DFT results

r2SCAN+D3(BJ) predicts that PdNb2S4Se2 (C2/m) (+0.5% uniaxial strain along [010]) has a largest Nb–ligand distance in the first coordination shell of 2.624 Å and an average lateral strain of -0.097 %. optB88-vdW predicts that Ag₂B (No. 58) has a D(E) averaged from about 0.2 eV below to about 0.2 eV above EF of 0.417 states/eV per atom. HSE predicts that Hf₃TaCN₃ (No. 221) has an E_f of -1.41 eV atom⁻¹. Stillinger-Weber (force field) gives Hg₄Te₃S (No. 215) a bulk modulus B of 47 GPa. GGA-PBEsol gives antiperovskite Mg₃NBi an E_f of -0.57 eV atom⁻¹. r²SCAN predicts that Pt₂Cu₂AsPS₄ (No. 8) (at a pressure of 8 GPa) has a lattice parameter a of 15.44 Å, a unit-cell parameter b of 3.656 Å, a unit-cell parameter c of 5.706 Å, a density ρ of 7.745 g/cm³, an average nearest-neighbor distance of 2.214 Å and a minimum first-shell coordination distance d_min of Cu of 2.183 Å. GGA-PBEsol predicts that RuZn2 (P4/mmm) (remark: without LO-TO splitting) has a top zone-centre optical mode of 282 1/cm. GGA-PBEsol gives MgYSn2 (I4/mmm) a stiffness matrix element C13 of 42.33 GPa, a stiffness matrix element C33 of 116.2 GPa, a stiffness matrix element C44 of 35.04 GPa, a Drude plasma energy ħω_p averaged over directions of 5.260 eV, a free-carrier plasma energy in the ab plane of 5.366 eV and a ħω_p,c of 5.041 eV. r²SCAN gives Mo₃Mn₃Ir₃Si₂Ge (No. 44) (remark: doubtful) a Ge–neighbour distance averaged over the 8 closest atoms of 2.631 Å. LAK predicts that TiNb₃CN₃ (No. 221) has a calculated Eg of 0.00 eV. HSE predicts that Ga3PSb2 (I-4m2) has a calculated Eg of 0.77 eV. HSE gives Rb3LaBr6 (C2/m) (on the lattice of Rb3LaCl6) a calculated smallest valence-to-conduction band gap at the same k-point of 5.751 eV. M06-SX gives RhIr₂Al₃ (No. 123) (at the lattice parameters of RhNi₂Al₃) a D(E) averaged from about 0.2 eV below to about 0.2 eV above EF of 0.102 states/eV per atom. GGA-PBEsol gives YHfZn₄ (No. 123) (at the lattice parameters of YHfCu₄) a D(E) averaged from about 0.2 eV below to about 0.2 eV above EF of 0.759 states/eV per atom, a Drude plasma energy ħω_p averaged over directions of 4.412 eV, a free-carrier plasma energy in the ab plane of 3.949 eV, a ħω_p,c of 5.216 eV, a product of resistivity and electron mean free path, averaged over directions of 11.08 10⁻¹⁶ Ω m² and a basal-plane ρλ of 13.09 10⁻¹⁶ Ω m². r²SCAN predicts that SnGe (R-3m) has a mean atomic volume of 29.1 Å^3/atom. HSEsol gives CuAuIn₄ (No. 123) a D(E) averaged from about 0.2 eV below to about 0.2 eV above EF of 0.280 states/eV per atom. HSE gives Ta₅Mo₂ (No. 166) a D(E) averaged from about 0.2 eV below to about 0.2 eV above EF of 0.733 states/eV per atom. AM05 predicts that KMg₄As₃ (No. 123) has a stiffness matrix element C13 of 7.27 GPa, a stiffness matrix element C33 of 39.67 GPa, a stiffness matrix element C44 of 2.70 GPa and an isotropic Poisson ratio (VRH) of 0.304. r2SCAN+rVV10 gives NiSi₂ (No. 225) (uniaxial [110] strain of +2%) a mean atomic volume of 13.0 Å^3/atom. Measurements on unstrained NiSi2 (Fm-3m) find a volume of 13.17 Å³/atom (diffraction). GGA-PBEsol predicts that ZrGe₂ (No. 70) has an E_f of -0.65 eV atom⁻¹. HSE gives BeZnGe₂As₄ (No. 82) (uniaxial [110] strain of -0.5%) a calculated Eg of 1.26 eV. r²SCAN gives SnGe₇Si₄ (No. 1) ((001)-plane biaxial strain: +1.6%) a mean atomic volume of 23.3 Å^3/atom. BEEF-vdW predicts that Cd₄S₂SeTe (No. 156) has a calculated Eg of 0.00 eV. r²SCAN predicts that K2PI5 (I4mm) has a mean atomic volume of 43.7 Å^3/atom. PET-MAD-S 1.6 (machine-learned potential) gives Fr₂SnCl₄ (No. 139) a mean atomic volume of 38.4 Å^3/atom. r²SCAN gives HfTaNbC₃ (No. 164) a mean atomic volume of 11.6 Å^3/atom. r2SCAN+rVV10 gives HfTe₂ (No. 186) ((0001)-plane biaxial strain: +1%) a mean atomic volume of 31.8 Å^3/atom. PET-OMat-S (machine-learned potential) predicts that Hf₄Mn (No. 87) has a mean atomic volume of 19.8 Å^3/atom. GGA-PBEsol predicts that Al₂NP (No. 26) (remark: without LO-TO splitting) has a top zone-centre optical mode of 670 1/cm. PET-OMat-S (machine-learned potential) predicts that KCoS2 (R3m) has a bulk modulus B of 62 GPa. HSE predicts that AgMnO₂ (No. 12) ((100)-plane biaxial strain: +1%) (remark: not the ground state) has a maximum local spin moment of 3.534 μB, a strain energy per atom of 1.793 meV atom⁻¹ and a ⟨σ∥⟩ (tension positive) of 2.276 GPa. r²SCAN predicts that CaYTiPt2 (I-4m2) (on the lattice of CaScTiPt2) has a ρab (phonon-limited, 300 K) of 60.94 μΩ·cm, a 300 K lattice-scattering resistivity along c of 57.44 μΩ·cm, an electron-phonon coupling parameter of 0.467 and a 300 K electron mean free path of 3.342 nm.